{"compound": "GaInAg2Te4", "space_group": "I-42m", "system": "(100) face, 12.5 Å thick layer", "method": "DFT-HSE06", "calculated Eg^dir [eV]": 1.461, "experiment": "AgGa0.5In0.5Te2 (alloy, I-42d): band gap = 1.14 eV (film, optical absorption)"}
{"compound": "CuLi4NBr2", "space_group": "Immm", "system": "(100) face, 3.6 Å thick layer", "method": "DFT-r2SCAN", "average nearest-neighbor distance [Å]": 2.009, "geometric slab thickness excluding atomic radii [Å]": 4.487, "minimum interatomic distance [Å]": 1.740}
{"compound": "SrRuFeO6", "space_group": "P312", "system": "Mn substituting for Fe, 1 in 6", "method": "OFR2", "remark": "doubtful: the moment doesn't fit the electron count, so bands are partly filled on this k-mesh", "total spin moment ms of the cell [μB]": 26.15, "largest local magnetic moment (spin contribution) [μB]": 2.556}
{"compound": "Al3Zn2Y3", "space_group": "Cmcm", "method": "MACE-MPA-0 (machine-learned potential)", "mean atomic volume [Å^3/atom]": 22.0}
{"compound": "CdMgSSe", "space_group": "P3m1", "system": "As_S defect (next to 3 Cd and 1 Mg), substituted fraction x = 1/8", "method": "DFT-r2SCAN", "lattice parameter a [Å]": 4.187, "c [Å]": 13.72, "mean distance between the dopant and its 4 nearest neighbours [Å]": 2.608, "ΔV/V (per-atom volumes) [%]": 0.847}
{"compound": "AlLaTe2", "space_group": "Pm", "system": "Bi_Te defect (next to 1 Al), substituted fraction x = 1/12", "method": "SG4", "substitution energy E_sub [eV]": 1.69}
{"compound": "Sc2SiSe", "space_group": "R-3m", "system": "(11-20) face, 3.8 Å thick layer", "method": "BEEF-vdW", "remark": "doubtful: it includes the strain energy of another functional's geometry", "surface energy per unit area [J m-2]": 1.09}
{"compound": "SnMgN2", "space_group": "I-42d", "system": "(110) face, 6.8 Å thick layer", "method": "DFT-HSE06", "valence band maximum below the vacuum level [eV]": 5.82}